Calculated properties

* wurtzite cadmium selenide: PBEsol V/N 28.3 A^3/atom [experiment: volume 28.05 Å³/atom (diffraction)]
* Nb4Cr2Ga5 in Ibam: PBE largest local magnetic moment (spin contribution) 0.000 Bohr magnetons
* GaBNP in P3m1: LDA lowest optical phonon frequency at Γ (imaginary shown as negative) 156.1 1/cm
* Hf4MnPb2 in I4/mcm: PBE net magnetic moment μ 0.00 Bohr magnetons per atom